| compound | symmetry | system | method | result | expt. |
|---|---|---|---|---|---|
| cubic Li4HF3 | Pm-3m, cubic | - | PBEsol | lattice constant a 4.004 Å | - |
| trigonal Ga5AlP2Sb4 | P3m1, trigonal | - | r²SCAN | lattice constant a 4.192 Å; lattice constant c 20.51 Å | - |
| monoclinic ZrSe3 (zirconium triselenide) | P21/m, monoclinic | Ir substituting for Se (Ir_Se) (site 3 of 3), site fraction 1/24 | rVV10 | lattice constant a 5.451 Å; lattice constant b 3.790 Å; lattice constant c 9.599 Å; mean distance from the doped site to its 4 nearest neighbours 2.814 Å; change in volume per atom -0.777 % | - |
| tetragonal U2Cu2As3O | P4/nmm, tetragonal | - | PBEsol | lattice constant a 3.854 Å; lattice constant c 17.63 Å | a = 3.911, c = 17.916 Å |
| SrSi2 | R-3m | K substituting for Sr, 1 in 8 | PBEsol | lattice constant a 3.921 Å; lattice constant c 32.05 Å; mean distance from the doped site to its 7 nearest neighbours 3.227 Å; change in volume per atom 1.038 % | - |
| CaZnSn | P63mc | - | r²SCAN | lattice constant a 4.644 Å; lattice constant c 7.582 Å; density 5.258 g/cm³; mean distance to the nearest neighbour 2.859 Å; shortest distance between two atoms 2.769 Å | a = 4.655, c = 7.628 Å (diffraction) |
| YHfIr2 | P4/mmm | - | r²SCAN | lattice constant a 3.211 Å; lattice constant c 7.235 Å; density 14.51 g/cm³; mean distance to the nearest neighbour 2.842 Å; shortest distance between two atoms 2.777 Å | - |
| monoclinic Y-Co-Pd compound Y4CoPd | C2/c, monoclinic | - | r²SCAN | lattice constant a 8.800 Å; lattice constant b 13.29 Å; lattice constant c 6.202 Å; density 5.737 g/cm³; mean distance to the nearest neighbour 2.818 Å; β of the conventional cell 123.8 ° | - |